{"compound": "YbAgGe", "space_group": "#189", "method": "optB88-vdW", "bulk modulus [GPa]": 71}
{"compound": "α-silver gallate", "space_group": "#166", "method": "HSE06", "lattice constant a [Å]": 2.997, "lattice constant c [Å]": 18.561, "experimental value": "a = 2.989, c = 18.534 Å (3-layer polytype, powder)"}
{"compound": "TiOBr", "space_group": "Pmmn", "system": "on the r2SCAN+U+rVV10 structure", "method": "G0W0 from r2SCAN+U", "computed least direct gap [eV]": 2.18, "experimental value": "optical gap 2.0 eV (roughly, between 4 and 300 K, by optical transmittance, on a single crystal)"}
{"compound": "Cs₂Sb", "space_group": "#62", "system": "structure relaxed with r2SCAN+rVV10", "method": "HSE06", "remark": "it relaxed far from the starting structure", "computed least direct gap [eV]": 0.98}